{"formula": "hexagonal zinc sulfide", "case": "temperature: 300", "xc": "HSE06", "κL along c at 300 K (HSE06, phonon BTE) [W/m·K]": 37.40, "experiment": "ZnS (F-43m): thermal conductivity 27 W/(m K) (300 K)"}
{"formula": "Bi₃CdGe₃As₅O₂₄", "sg": "P3, no. 143", "case": "temperature: 300", "xc": "HSE06", "κL along c at 300 K (HSE06, phonon BTE) [W/m·K]": 2.58}
{"formula": "scheelite SrWO4", "sg": "I41/a", "case": "temperature: 300", "xc": "HSE06", "κL along c at 300 K (HSE06, phonon BTE) [W/m·K]": 2.55, "experiment": "thermal conductivity 2.948 W/(m K) (scheelite, along c)"}
{"formula": "α-Si3N4", "sg": "P31c", "case": "temperature: 300", "xc": "HSE06", "κL along c at 300 K (HSE06, phonon BTE) [W/m·K]": 176.27, "experiment": "thermal conductivity 59 W/(m K) (300 K)"}
{"formula": "Ga₂GeO₅", "sg": "C2/m, no. 12", "case": "temperature: 300", "xc": "HSE06", "κL along c at 300 K (HSE06, phonon BTE) [W/m·K]": 10.93}
{"formula": "ZnAl₂SnN₄", "sg": "I4̄2m, no. 121", "case": "temperature: 300, grain: 20", "xc": "HSE06", "κL along c at 300 K (HSE06, phonon BTE) [W/m·K]": 65.03}
{"formula": "cesium niobate (CsNbO₃)", "sg": "R3̄, no. 148", "case": "temperature: 300", "xc": "HSE06", "κL along c at 300 K (HSE06, phonon BTE) [W/m·K]": 0.63}
{"formula": "TlBaLaSc₂Se₂S₄", "sg": "Cc, no. 9", "case": "temperature: 300", "xc": "HSE06", "κL along c at 300 K (HSE06, phonon BTE) [W/m·K]": 0.72}
{"formula": "chalcopyrite CuAlS2", "sg": "I-42d", "case": "temperature: 300", "xc": "HSE06", "κL along c at 300 K (HSE06, phonon BTE) [W/m·K]": 6.13}
{"formula": "wurtzite aluminum nitride", "case": "temperature: 300", "xc": "HSE06", "κL along c at 300 K (HSE06, phonon BTE) [W/m·K]": 312.13, "experiment": "thermal conductivity 180 W/(m K) (wurtzite, ceramic)"}
{"formula": "Tl₂Pb₂Cu₂GeSiO₈", "sg": "P2₁, no. 4", "case": "temperature: 300", "xc": "HSE06", "κL along c at 300 K (HSE06, phonon BTE) [W/m·K]": 0.28}
{"formula": "beta-boron oxide", "case": "temperature: 300", "xc": "HSE06", "κL along c at 300 K (HSE06, phonon BTE) [W/m·K]": 125.50, "experiment": "B2O3 (amorphous): thermal conductivity 0.58 W/(m K) (300 K)"}
{"formula": "3C-SiC", "sg": "F-43m", "case": "temperature: 300", "xc": "HSE06", "κL along c at 300 K (HSE06, phonon BTE) [W/m·K]": 529.98, "experiment": "thermal conductivity 490 W/(m K) (β (3C), single crystal, 300 K)"}
{"formula": "LaZnSiH", "sg": "P3m1, no. 156", "case": "temperature: 300", "xc": "HSE06", "κL along c at 300 K (HSE06, phonon BTE) [W/m·K]": 6.47}
{"formula": "ZnGa₂GeN₄", "sg": "Pmn2₁, no. 31", "case": "temperature: 300", "xc": "HSE06", "κL along c at 300 K (HSE06, phonon BTE) [W/m·K]": 95.58}
{"formula": "YNb₃O₆", "sg": "R32, no. 155", "case": "temperature: 300", "xc": "HSE06", "κL along c at 300 K (HSE06, phonon BTE) [W/m·K]": 17.06}
{"formula": "MgAl₂SiN₄", "sg": "Pmn2₁, no. 31", "case": "temperature: 300", "xc": "HSE06", "κL along c at 300 K (HSE06, phonon BTE) [W/m·K]": 107.69}
{"formula": "BeGe4O9", "sg": "P21/m", "case": "temperature: 300", "xc": "HSE06", "κL along c at 300 K (HSE06, phonon BTE) [W/m·K]": 22.88}
{"formula": "WTe₉O₃₀", "sg": "R3̄, no. 148", "case": "temperature: 300", "xc": "HSE06", "κL along c at 300 K (HSE06, phonon BTE) [W/m·K]": 43.20}
{"formula": "Cs2MoSiN4", "sg": "F-43m", "case": "temperature: 300", "xc": "HSE06", "κL along c at 300 K (HSE06, phonon BTE) [W/m·K]": 7.17}
{"formula": "β-vanadyl phosphate", "case": "temperature: 300", "xc": "HSE06", "κL along c at 300 K (HSE06, phonon BTE) [W/m·K]": 2.55}
{"formula": "Cu₆TiGeTa₆O₂₂", "sg": "R3̄, no. 148", "case": "temperature: 300", "xc": "HSE06", "κL along c at 300 K (HSE06, phonon BTE) [W/m·K]": 1.54}
{"formula": "HgGa₂SiP₄", "sg": "Pmn2₁, no. 31", "case": "temperature: 300, grain: 50", "xc": "HSE06", "κL along c at 300 K (HSE06, phonon BTE) [W/m·K]": 12.31, "HSE06 lattice thermal conductivity for 50 nm grains normalized to the bulk value at 300 K [%]": 24}
{"formula": "SiB₄O₈", "sg": "C2, no. 5", "case": "temperature: 300", "xc": "HSE06", "κL along c at 300 K (HSE06, phonon BTE) [W/m·K]": 49.72}